Cs3LiPb4 [Cmcm] | HSE06 hybrid DFT | calculated direct band gap 0.90 eV | calculated E_gap with SO coupling 0.72 eV
tetragonal In₂GeTe₄ [I4̄] | HSEsol | calculated direct band gap 1.69 eV | theoretical density 5.43 g/cm³ | energy above the lowest-energy combination of other phases 106 meV/atom
alpha'-Sr2SiO4 [Pnma] | HSE06 hybrid DFT | calculated direct band gap 6.24 eV | calculated E_gap with SO coupling 6.24 eV
AgIn2AsSe2 [Cm] | HSE06 hybrid DFT | calculated direct band gap 0.59 eV | calculated E_gap with SO coupling 0.54 eV
tetragonal ZnGa₂SiAs₄ [I4̄2m] | r2SCAN meta-GGA | calculated direct band gap 1.28 eV
orthorhombic PbUO₂(SeO₃)₂ [Pmc2₁] | r²SCANh | calculated direct band gap 3.14 eV | theoretical density 5.97 g/cm³ | energy above the lowest-energy combination of other phases -14 meV/atom
KMgPO4·H2O [Pc] | r²SCAN+rVV10 | calculated direct band gap 5.95 eV
triclinic Li₄Ni₃Ti₃Nb₂O₁₆ [P1] | r²SCAN+U | calculated direct band gap 2.65 eV
tetragonal AgCuCdSiTe₄ [I4̄] | HSE06 hybrid DFT | calculated direct band gap 1.17 eV | calculated E_gap with SO coupling 0.94 eV
tetragonal Cs₃YF₆ [I4/mmm] | HSE06 hybrid DFT | calculated direct band gap 7.32 eV | calculated E_gap with SO coupling 7.25 eV
trigonal CaY₆Si₂S₁₄ [P3] | HSE06 hybrid DFT | calculated direct band gap 3.21 eV
monoclinic Al₄GeO₈ [C2/m] | HSE06 hybrid DFT | calculated direct band gap 5.99 eV
tetragonal NaLaNb₂O₇ [I4̄m2] | HSE06 hybrid DFT | calculated direct band gap 3.33 eV
orthorhombic YFO [Pnma] | HSE06 hybrid DFT | calculated direct band gap 3.63 eV | calculated E_gap with SO coupling 3.63 eV [experiment: band gap = 2.6 eV, band gap = 2.6 eV (n-type electrode)]
FeNbO4 [I41md] | r²SCAN+U | calculated direct band gap 2.51 eV [experiment: FeNbO4 (alloy, Pbcn): band gap = 2.08 eV (photoelectrochemical spectral response)]
famatinite (Cu₃SbS₄) | HSE06 hybrid DFT | calculated direct band gap 0.82 eV | calculated E_gap with SO coupling 0.81 eV | theoretical density 4.64 g/cm³ | energy above the lowest-energy combination of other phases -35 meV/atom [experiment: band gap = 0.74 eV (famatinite, 298 K), density = 4.687 g/cm³ (famatinite, 299 K, X-ray density)]